Calculated properties

r2SCAN+rVV10 run on SnSF2 (space group P4/nmm) finished: average volume per atom = 20 Å3/atom
DFT-r2SCAN run on Ba2HfReN5 (space group Pnma) finished: average volume per atom = 17 Å3/atom
r2SCAN+rVV10 run on GeV2O7 (space group P-421m) finished: average volume per atom = 14 Å3/atom
DFT-r2SCAN run on MoMn4Ru3 (space group P-6m2) finished: average volume per atom = 14 Å3/atom
r2SCAN+rVV10 run on NbNi3P3 (space group P21/m), no spin finished: average volume per atom = 12 Å3/atom
DFT-HSE06 run on TcTe2O6 (space group I4cm) finished: average volume per atom = 15 Å3/atom
DFT-r2SCAN run on La2WO5 (space group C2/m) finished: average volume per atom = 15 Å3/atom
DFT-r2SCAN run on RbFeMoO5 (space group P21) finished: average volume per atom = 20 Å3/atom
DFT-r2SCAN run on Al5C3N (space group P63mc) finished: average volume per atom = 11 Å3/atom; vs measured: volume = 11.22 Å³/atom (diffraction)
DFT-r2SCAN run on Cr5CoGa3 (space group I4mm) finished: average volume per atom = 13 Å3/atom
r2SCAN+rVV10 run on RuInAs2 (space group P21/c), no spin finished: average volume per atom = 19 Å3/atom
r2SCAN+U run on Ti2SnRu3O12 (space group I41md) finished: average volume per atom = 11 Å3/atom